First-principles data

[r²SCAN+D3(BJ)] ordered Ba0.5Sr0.5Al2 (F-43m, No. 216): V/N = 24 A^3/atom
[AM05] ZrHgS2 (R-3m, No. 166): V/N = 23 A^3/atom
[PET-MAD-S 1.6 (machine-learned potential)] Au2In2B (Immm): V/N = 20 A^3/atom
[rigid-ion Morse (force field)] thortveitite (Sc2Si2O7) (C2/m), -2.4% biaxial strain in the (001) plane: V/N = 11 A^3/atom [experimental value: unstrained Sc2Si2O7 (C2/m): volume 11.47 Å³/atom (diffraction)]
[r2SCAN] Sb3GaN2As2 (Amm2, No. 38): V/N = 20 A^3/atom
[r²SCAN+D3(BJ)] SnSe2 (tin diselenide) (C222_1, No. 20) (remark: doubtful: it relaxed to a cell whose proportions differ from the given one's by over 8%): V/N = 34 A^3/atom [experimental value: SnSe2 (P-3m1): volume 25.74 Å³/atom (diffraction)]
[r2SCAN] La2NiGa (P4/mmm, No. 123): V/N = 24 A^3/atom
[HSE06+D3(BJ)] 3R-tantalum disulfide, -2% strain applied along the [0001] axis: V/N = 18 A^3/atom [experimental value: unstrained TaS2 (Fmm2): volume 35.06 Å³/atom (diffraction)]